DFT results

We ran PBE on ZrSn3S8 (No. 166) ((0001) in-plane biaxial strain of +0.75%) and found that its frequency of the lowest Γ-point optical mode (negative values denote imaginary frequencies) is -25.21 cm-1. We ran revTPSS on Ni2In-type Mg2Sn and found that its volume is 22.7 A^3/atom. Experimentally, Mg2Sn (Fm-3m) has a volume of 25.80 Å³/atom (diffraction).